First-principles data

alpha-CsPbI$_{3}$ (Pm$\bar{3}$m) / r2SCAN meta-GGA / volume: 50.9 Å3/atom [observed: CsPbI3 (Pnma): volume 44.39 Å³/atom (293 K, diffraction)]
MnP-type PdSi, (010) facet, 3.5-Å-thick slab / rev-vdW-DF2 (remark: doubtful: it includes the strain energy of another functional's geometry) / surface energy σ: 1.61 J/m^2
cubic Ag$_{2}$O, phosphorus atom occupying an oxygen lattice site, 1 out of 8 / r2SCAN meta-GGA / calculated widest band gap in the vicinity of the Fermi level: 0.345 eV / calculated energy gap between occupied and unoccupied states: 0.000 eV [observed: undoped Ag2O (Pn-3m): band gap 1.46 eV]
Ti$_{3}$HfCN$_{3}$ (R3m), neutral titanium-site vacancy (site 1 of 3), 32-atom supercell at +4.5% equibiaxial strain parallel to (0001), pure elements as reservoirs / r2SCAN meta-GGA / formation energy: 3.08 eV
W$_{2}$MoSi$_{6}$ (C2/m), (100) facet, 11.7-Å-thick slab / r²SCAN+SOC (remark: doubtful: it includes the strain energy of another functional's geometry) / surface energy σ: 2.60 J/m^2
Zr$_{2}$Sn$_{2}$SSe$_{7}$ (Cm), two-dimensional (2D) nanosheet, 1-layer-thick film / PBE+D3(BJ) / cleavage energy E$_{cl}$: 0.38 J/m^2
MoTe$_{4}$Br (P$\bar{1}$), two-dimensional (2D) nanosheet, 1-layer-thick film / DFT-LDA / electron band mass: 0.45 m_0
Li$_{2}$Sr$_{6}$SbAsO$_{12}$ (R$\bar{3}$) / MACE-MPA-0 (machine-learned potential) / bulk modulus B$_{0}$: 94 GPa
rock-salt PaN, tantalum atom occupying a protactinium lattice site, 1 out of 27 / GGA-PBEsol / density of electronic states g(E) within roughly 0.4 eV on either side of the Fermi level: 0.829 states/eV per atom
Ga$_{6}$Se$_{3}$Te$_{2}$S, two-dimensional (2D) nanosheet / WC (remark: doubtful) / ionisation energy: 5.37 eV
Al$_{3}$PN$_{2}$ (Cmc2$_{1}$), (110) facet, 5.0-Å-thick slab / PBE+D3(BJ) / ionisation energy: 5.98 eV
InAlB$_{2}$Sb$_{4}$ (Cm) / r2SCAN meta-GGA / density of electronic states g(E) within roughly 0.2 eV on either side of the Fermi level: 0.086 states/eV per atom